rhombohedral sodium indate (R-3m, #166), -0.8% uniaxial strain along [1-100] by MS-B86bl → E<sub>strain</sub> 0.585 meV per atom, σ (uniaxial, tension positive) -1.513 GPa
tetragonal In<sub>6</sub>GaBi (P4/mmm, #123), +3% biaxial strain in the (100) plane, other dimensions held by DFT (PBEsol) (remark: doubtful) → E<sub>strain</sub> 12.53 meV per atom
monoclinic In<sub>4</sub>N<sub>3</sub>P (Cm, #8) by r2SCAN meta-GGA → formation energy 0.0 eV atom⁻¹
MgScRhPt (F-43m) by OFR2 → electronic density of states near the Fermi level (within about 0.2 eV) 0.468 states/eV per atom, mean magnitude of the group velocity on the Fermi surface 4.073 10⁵ m/s
γ-MoNi<sub>3</sub> by EAM (force field) (remark: doubtful: it relaxed to a cell whose proportions differ from the given one's by over 8%) → cell volume per atom 12 Å³ per atom [observed: volume 11.90 Å³/atom (diffraction)]
monoclinic Li<sub>2</sub>CuTaS<sub>4</sub> (Pc, #7) by PET-MAD-S 1.6 (machine-learned potential) → cell volume per atom 21 Å³ per atom
cubic Fe<sub>3</sub>Ge (Pm-3m, #221), spins parallel by HSE06 hybrid DFT → electronic density of states near the Fermi level (within about 0.2 eV) 0.232 states/eV per atom, spin polarization ratio near the Fermi energy -1.77 %, largest on-site spin moment 2.817 Bohr magnetons [observed: Fe3Ge (Pm-3m): ordered moment 2.2 μB (for Fe, magnetization and Mossbauer spectroscopy)]
tetragonal Mg<sub>2</sub>CuO<sub>2</sub>Cl<sub>2</sub> (I4/mmm, #139) by MACE-MPA-0 (machine-learned potential) → cell volume per atom 15 Å³ per atom
triclinic Y<sub>3</sub>CuSe<sub>6</sub> (P-1, #2) by N12 → cell volume per atom 24 Å³ per atom
trigonal In<sub>7</sub>GaSe<sub>5</sub>S<sub>3</sub> (P3m1, #156), at 3 GPa by HSE06+D3 → theoretical minimum direct band gap 1.269 eV
orthorhombic CoNiAgCu (Pmm2, #25) by r2SCAN meta-GGA → electronic density of states near the Fermi level (within about 0.2 eV) 0.672 states/eV per atom, mean magnitude of the group velocity on the Fermi surface 4.032 10⁵ m/s, spin polarization ratio near the Fermi energy -57.71 %, Voigt–Reuss–Hill shear modulus 50.62 GPa, Hill Young's modulus E<sub>H</sub> 136.9 GPa, largest on-site spin moment 2.060 Bohr magnetons
Cu2MgGeSe4 (I-4) by DFT (PBEsol) → formation energy -0.5 eV atom⁻¹
hexagonal Y<sub>3</sub>RuSn<sub>3</sub>Ge<sub>2</sub> (P-62m, #189), +1.5% uniaxial strain along [1-100], other dimensions held by DFT (PBEsol) → theoretical energy gap 0.0 eV
tetragonal YIrFeB<sub>2</sub> (I-4m2, #119) by DFT-LDA → electronic density of states near the Fermi level (within about 0.2 eV) 0.480 states/eV per atom
UFe4C4 (I4/m, no. 87) by DFT (PBEsol) (remark: doubtful) → electronic density of states near the Fermi level (within about 0.2 eV) 0.979 states/eV per atom
Ir4Zn3Sn (I4/mmm) by SCAN+rVV10 → formation energy -0.1 eV atom⁻¹
BiGaO2S (P4mm) by DFT-LDA → formation energy -1.5 eV atom⁻¹
GaAl2P3 (Cc), +2% uniaxial strain along [100] by HSE06 hybrid DFT → theoretical minimum direct band gap 2.690 eV, directional harmonic mean hole mass ⟨1/m<sub>h</sub>*⟩⁻¹ 0.311 mₑ, E<sub>strain</sub> 3.472 meV per atom, σ (uniaxial, tension positive) 2.767 GPa
tetragonal Ru<sub>4</sub>CuAl<sub>5</sub> (P4/mmm, #123), -3% uniaxial strain along [100] by DFT (PBEsol) → electronic density of states near the Fermi level (within about 0.2 eV) 0.597 states/eV per atom, E<sub>strain</sub> 8.022 meV per atom, σ (uniaxial, tension positive) -6.563 GPa
tetragonal Cs<sub>2</sub>AuH<sub>5</sub> (I4mm, #107), -3% biaxial strain in the (001) plane by SevenNet-l3i5 (machine-learned potential) → E<sub>strain</sub> 2.455 meV per atom, mean in-plane stress σ<sub>∥</sub> (positive = tensile) -0.601 GPa
monoclinic ZrSeTe (P2<sub>1</sub>/m, #11), at 8 GPa by HSE06+D3(BJ) → electronic density of states near the Fermi level (within about 0.2 eV) 0.150 states/eV per atom
rhombohedral TiNi<sub>4</sub> (R-3m, #166) by HSE06 hybrid DFT (remark: doubtful: the cell isn't fully relaxed) → electronic density of states near the Fermi level (within about 0.2 eV) 0.469 states/eV per atom, spin polarization ratio near the Fermi energy -6.65 %, largest on-site spin moment 0.964 Bohr magnetons
FeCuSn (Cmcm) by PBEsol+DMFT → theoretical energy gap 0.0 eV
ε-Cu<sub>3</sub>Sn (Pmmn, #59) by r2SCAN meta-GGA → unit-cell parameter a 4.282 Å, b-axis lattice constant 5.474 Å, lattice parameter c 4.800 Å, ρ<sub>calc</sub> 9.130 g/cm3, average distance from each atom to its closest neighbor 2.612 Å, distance from tin to the closest atom in its first coordination shell 2.705 Å [observed: a = 4.32, b = 5.49, c = 4.74 Å (diffraction, on the paper's own axes), density 8.9 g/cm³ (orthorhombic Cu3Ti type)]
tetragonal Pb<sub>5</sub>Ge<sub>3</sub>O<sub>8</sub> (I4mm, #107) by HSE06 hybrid DFT → theoretical minimum direct band gap 1.740 eV, optical transition energy (median) 5.650 eV
triclinic Sr<sub>3</sub>PbCu<sub>2</sub>O<sub>6</sub> (P1, #1), Cm order by DFT (PBEsol) → cell volume per atom 14 Å³ per atom
Co2Cu4Al9 (P-3m1) by r2SCAN meta-GGA → cell volume per atom 14 Å³ per atom
Ti3Te2Se (R32) by DFT (PBEsol) → ρ<sub>calc</sub> 6.902 g/cm3, average distance from each atom to its closest neighbor 2.680 Å, unit-cell parameter a 6.124 Å, lattice parameter c 10.62 Å, average nearest-neighbor distance at the 6-coordinate Ti site 2.703 Å
tetragonal Li<sub>5</sub>PS (P4/mmm, #123) by DFT (PBEsol) → low-frequency dielectric constant 15
tetragonal Fe<sub>2</sub>CoGe (P4/mmm, #123) by rVV10 → formation energy 0.0 eV atom⁻¹
Cd6LaSc (P4/mmm), +0.8% biaxial strain in the (001) plane by r2SCAN meta-GGA → electronic density of states near the Fermi level (within about 0.2 eV) 0.383 states/eV per atom, E<sub>strain</sub> 0.450 meV per atom, mean in-plane stress σ<sub>∥</sub> (positive = tensile) 0.376 GPa
tetragonal Mg<sub>2</sub>SnSiN<sub>4</sub> (I-42m, #121), +1% uniaxial strain along [001] by vdW-DF2 → optical transition energy (median) 7.164 eV